crystal; space group; functional; remark; result; measured
SnV2O5; Pmmn, #59; r2SCAN+rVV10; -; "largest atomic moment 0.69 μB; magnetisation 0.00 T; lead of parallel spins over the best other order -10 meV per magnetic atom"; -
Cs2LiFeO4; I-4m2, #119; DFT-r2SCAN; -; "largest atomic moment 2.07 μB; magnetisation 0.00 T; lead of parallel spins over the best other order -1 meV per magnetic atom"; -
MnO; Cmc21, #36; r2SCAN+U; -; "largest atomic moment 4.00 μB; magnetisation 0.00 T; lead of parallel spins over the best other order -167 meV per magnetic atom"; MnO (Fm-3m): ordered moment = 5 μB (for Mn, neutron diffraction)
Ce2Mg15Ni2; Cmmm, #65; DFT-r2SCAN; -; "largest atomic moment 0.87 μB; magnetisation 0.06 T; size of the spin polarisation at Fermi level 25 %; lead of parallel spins over the best other order -1 meV per magnetic atom"; -
FeTaO4; P21/c; r2SCAN+rVV10; -; "largest atomic moment 3.88 μB; magnetisation 0.00 T; lead of parallel spins over the best other order -146 meV per magnetic atom"; FeTaO4 (P42/mnm): ordered moment = 2.96 μB (for Fe, 77 K)
Co3O4; C2/m, #12; r2SCAN+U+rVV10; the magnetic order is undecided; "largest atomic moment 2.56 μB; magnetisation 0.00 T; size of the spin polarisation at Fermi level 0.0 %; lead of parallel spins over the best other order -42 meV per magnetic atom"; Co3O4 (normal spinel, Fd-3m): ordered moment = 3.02 μB (for Co)
Ta7V2O9; P4/mmm, #123; DFT-PBE; -; "largest atomic moment 0.64 μB; magnetisation 0.08 T; size of the spin polarisation at Fermi level 32 %; lead of parallel spins over the best other order 0.0 meV per magnetic atom"; -
GdCuAs2; P4/nmm, #129; DFT-r2SCAN; -; "largest atomic moment 7.04 μB; magnetisation 0.00 T; size of the spin polarisation at Fermi level 0.0 %; lead of parallel spins over the best other order -4 meV per magnetic atom"; -
2H-BaCoO3; P63/mmc, #194; DFT-r2SCAN; the magnetic order is undecided; "largest atomic moment 0.77 μB; magnetisation 0.18 T; size of the spin polarisation at Fermi level 100 %; lead of parallel spins over the best other order 3 meV per magnetic atom"; ordered moment = 0.53 μB (hexagonal, chains of face-sharing CoO6 octahedra, for Co, neutron powder diffraction)
KFeS2; C2/c, #15; DFT-r2SCAN; -; "largest atomic moment 3.24 μB; magnetisation 0.00 T; lead of parallel spins over the best other order -563 meV per magnetic atom"; ordered moment = 2.43 μB (for Fe)
Ca2MnSbO6; P21/c, #14; DFT-r2SCAN; -; "largest atomic moment 3.25 μB; magnetisation 0.00 T; lead of parallel spins over the best other order -5 meV per magnetic atom"; -
Zr5TiNi3; Fmmm, #69; DFT-r2SCAN; -; "largest atomic moment 0.27 μB; magnetisation 0.02 T; size of the spin polarisation at Fermi level 2 %; lead of parallel spins over the best other order 1 meV per magnetic atom"; -
K2FeSe2; Ibam, #72; DFT-HSE06; -; "largest atomic moment 3.49 μB; magnetisation 0.00 T; lead of parallel spins over the best other order -1 meV per magnetic atom"; -
NiAs-type CrTe; -; DFT-r2SCAN; -; "largest atomic moment 3.86 μB; magnetisation 0.98 T; size of the spin polarisation at Fermi level 100 %; lead of parallel spins over the best other order 87.9 meV per magnetic atom"; ordered moment = 2.45 μB (NiAs type, for Cr), saturation magnetisation = 0.31 T (NiAs type, 293 K)
MnTiO4; I41md; DFT-PBE; -; "largest atomic moment 2.30 μB; magnetisation 0.00 T; lead of parallel spins over the best other order -25 meV per magnetic atom"; -
Lu2Ni7; R-3m; DFT-PBE; -; "largest atomic moment 0.35 μB; magnetisation 0.13 T; size of the spin polarisation at Fermi level 26 %; lead of parallel spins over the best other order 5 meV per magnetic atom"; -
Cu2Mn3O8; C2/m; DFT-r2SCAN; -; "largest atomic moment 2.47 μB; lead of parallel spins over the best other order -11 meV per magnetic atom"; -
CsTa3S6; P-62m, #189; r2SCAN+rVV10; -; "largest atomic moment 0.06 μB; magnetisation 0.02 T; size of the spin polarisation at Fermi level 12 %"; -
SrLaCr2As4; P21/m, #11; DFT-PBE; -; "largest atomic moment 2.71 μB; magnetisation 0.00 T; size of the spin polarisation at Fermi level 0.0 %; lead of parallel spins over the best other order -260 meV per magnetic atom"; -
GdIrSn; P-62m, #189; DFT-PBE; -; "largest atomic moment 6.96 μB; magnetisation 0.00 T; size of the spin polarisation at Fermi level 0.0 %; lead of parallel spins over the best other order -4 meV per magnetic atom"; -
Cs10Ag5F16; I4/m; DFT-r2SCAN; the magnetic order is undecided; "largest atomic moment 0.49 μB; magnetisation 0.02 T; lead of parallel spins over the best other order 0.0 meV per magnetic atom"; -
KCrCl3; Pnma, #62; DFT-r2SCAN; -; "largest atomic moment 3.47 μB; magnetisation 0.38 T; size of the spin polarisation at Fermi level 100 %; lead of parallel spins over the best other order 7.8 meV per magnetic atom"; -
Cs4PbMnS4; I222; DFT-PBE; -; "largest atomic moment 4.04 μB; magnetisation 0.00 T; lead of parallel spins over the best other order -1 meV per magnetic atom"; -
K2PtAs2; Cmmm; r2SCAN+rVV10; -; "largest atomic moment 0.06 μB; magnetisation 0.03 T; size of the spin polarisation at Fermi level 2 %"; -